First-principles data

monoclinic Mn₂Mo₂KO₁₀ (C2/m)
functional: PBE+U
largest local magnetic moment (spin contribution): 3.810 Bohr magnetons

Cu2GaAlO4 (P-3m1)
functional: WC
calculated band gap: 1.4 eV
expt.: CuAl0.5Ga0.5O2 (alloy, R-3m): band gap 2.84 eV (optical absorption)

monoclinic W₆Nb (C2/m), +2% biaxial strain parallel to (001)
functional: PET-OMAD-S (machine-learned potential)
E(ε) − E(0): 16.73 meV atom⁻¹
half-trace of the in-plane stress tensor (compression negative): 8.346 GPa

cubic SnPdSc (F4̄3m)
functional: r²SCAN
atomic volume: 22 Å³/atom

stishovite (silicon dioxide)
functional: HSE06@PBE
calculated band gap: 7.5 eV
expt.: optical gap 8.75 eV (single crystal, 290 K, optical absorption threshold)

Sc3AlN4 (Pmmm), +1.5% biaxial strain in the (100) plane
functional: DFT-LDA
remark: without LO-TO splitting
top zone-centre optical mode: 689 1/cm

orthorhombic NiMnCoFe (Pmmm)
functional: MACE-MPA-0 (machine-learned potential)
remark: not the ground state
polycrystalline shear modulus in the Voigt-Reuss-Hill approximation: 85.64 GPa
Hill-averaged Young's modulus: 215.8 GPa
ν_VRH: 0.260
isotropic aggregate VP: 5.665 km s⁻¹
transverse elastic wave velocity in the polycrystal: 3.226 km s⁻¹
Debye temperature (elastic): 472.6 K
expt.: NiMnCoFe (Fm-3m): shear modulus 77 GPa (polycrystal), Poisson's ratio 0.22 (polycrystal)

HfVS4, sheet, -0.8% uniaxial strain in its plane, at right angles to a shortest lattice vector
functional: GGA-PBE
density of states N(E) averaged over approximately EF ± 0.2 eV: 0.467 states/eV per atom
near-EF spin polarization: 93.21 %
largest local magnetic moment (spin contribution): 1.057 Bohr magnetons
E(ε) − E(0): 0.532 meV atom⁻¹
σ2D (uniaxial, tensile positive): -0.578 N/m

rock-salt NaBr (Fm-3m)
functional: GW (G0W0 from PBE)
calculated lowest direct band-gap energy E_dir: 6.661 eV
expt.: band gap 7.5 eV (NaCl structure)

NiAs-type MoN (P63/mmc)
functional: optB86b-vdW
density of states N(E) averaged over approximately EF ± 0.2 eV: 0.479 states/eV per atom
mean magnitude of the group velocity on the Fermi surface: 6.811 10⁵ m/s

monoclinic MoWS₂Se₂ (Cm), +1.6% uniaxial deformation along [010], cell otherwise fixed
functional: GW (G0W0 from PBE)
calculated band gap: 1.2 eV
expt.: MoWS2Se2 (alloy, P63/mmc): optical gap 1.74 eV (nanostructure, UV-Vis absorbance)

monoclinic Al₂NiCo (P2/m), -0.75% biaxial strain parallel to (010)
functional: GGA-PBEsol
calculated band gap: 0.0 eV

In3PSb2 (I4/mmm), +1.6% uniaxial strain along [001]
functional: GGA-PBE
a-axis lattice constant: 4.196 Å
unit-cell edge length c: 18.26 Å
crystal density: 6.396 g/cm3
mean NN distance: 2.846 Å
shortest center-to-vertex distance in the P coordination polyhedron: 2.706 Å
longest P bond length in the first coordination shell: 2.967 Å

hexagonal VTaN₂ (P6̄m2), +2% biaxial strain parallel to (0001)
functional: r²SCAN
remark: without LO-TO splitting
top zone-centre optical mode: 629 1/cm

Re2SSe3, sheet
functional: GGA-PBE
remark: doubtful
WF: 4.1 eV

Cd5ZnSe6 (R3)
functional: GLLB-SC
mh* (harmonic average over directions): 0.277 m0

rhombohedral Ga₄InP₃As₂ (R3m)
functional: PET-OMAD-S (machine-learned potential)
atomic volume: 22 Å³/atom

orthorhombic AuK₅O₂I₂ (Pbam)
functional: PET-OMat-S+D3(BJ) (machine-learned potential)
atomic volume: 28 Å³/atom
expt.: volume 27.84 Å³/atom (diffraction)

monoclinic HgCdMg₂Te₄ (Cm), +0.75% biaxial strain parallel to (001)
functional: GGA-PBEsol
a-axis lattice constant: 15.31 Å
unit-cell parameter b: 4.630 Å
unit-cell edge length c: 7.840 Å
crystal density: 5.305 g/cm3
mean NN distance: 2.799 Å
shortest center-to-vertex distance in the Te coordination polyhedron: 2.790 Å

monoclinic SnCu₂Ag (Pm), [010] axis strained uniaxially by +0.8%
functional: DFT-LDA
density of states N(E) averaged over approximately EF ± 0.2 eV: 0.239 states/eV per atom
E(ε) − E(0): 0.251 meV atom⁻¹
uniaxial tensile stress (negative in compression): 0.586 GPa

tetragonal ZrSnPb₂O₆ (P4/mmm)
functional: GGA-PBEsol
remark: doubtful
mh* (harmonic average over directions): 1.624 m0

orthorhombic Sn₂Cu₃Ni₃ (Pmm2)
functional: DFT-LDA
longest Ni bond length in the first coordination shell: 2.702 Å

cubic TiSnPb₂O₆ (Fm3̄m)
functional: GGA-PBE
remark: doubtful: the cell is unstable against strain in DFT
stiffness matrix element C11: 266.2 GPa
stiffness matrix element C12: 108.1 GPa
stiffness matrix element C44: -8.54 GPa
polycrystalline shear modulus in the Voigt-Reuss-Hill approximation: 38.06 GPa
Hill-averaged Young's modulus: 105.7 GPa
ν_VRH: 0.389

Hf3Ti2N5 (C2/m), -0.75% biaxial strain in the (100) plane
functional: PET-OMAD-S (machine-learned potential)
atomic volume: 11 Å³/atom

Pb4As (I4/mmm)
functional: GGA-PBE
crystal density: 10.06 g/cm3
a-axis lattice constant: 3.709 Å
unit-cell edge length c: 21.70 Å
Pb-site bond distance averaged over the first neighbor shell: 3.490 Å

trigonal Zn₃MgO₄ (P3m1), -2.25% biaxial strain parallel to (101̄0), zero out-of-plane strain
functional: vdW-DF-C09
electron effective mass: 0.21 m0

tetragonal cupric sulfide (P4₂/mmc), +3% biaxial strain parallel to (001)
functional: GGA-PBEsol
remark: doubtful
out-of-plane strain ε⊥ for the (001) orientation: -2.279 %

TiBr2, sheet
functional: GGA-PBEsol
remark: doubtful: the gap is so narrow that the bands may be inverted
electron effective mass: 0.89 m0

tetragonal Ag₆AuPd (P4/mmm), [001] axis strained uniaxially by -3%
functional: r²SCAN
calculated band gap: 0.0 eV

hexagonal molybdenum (P6₃/mmc)
functional: GGA-PBEsol
atomic volume: 16 Å³/atom
expt.: Mo (Im-3m): volume 15.58 Å³/atom (diffraction)

orthorhombic Ti₃HfSi₄ (Pmmm), +1% biaxial strain parallel to (010), zero out-of-plane strain
functional: GGA-PBEsol
density of states N(E) averaged over approximately EF ± 0.2 eV: 0.549 states/eV per atom
half-trace of the in-plane stress tensor (compression negative): 3.466 GPa

trigonal Ga₄TeSe₂S (P3m1)
functional: HSE06@PBE
calculated band gap: 0.9 eV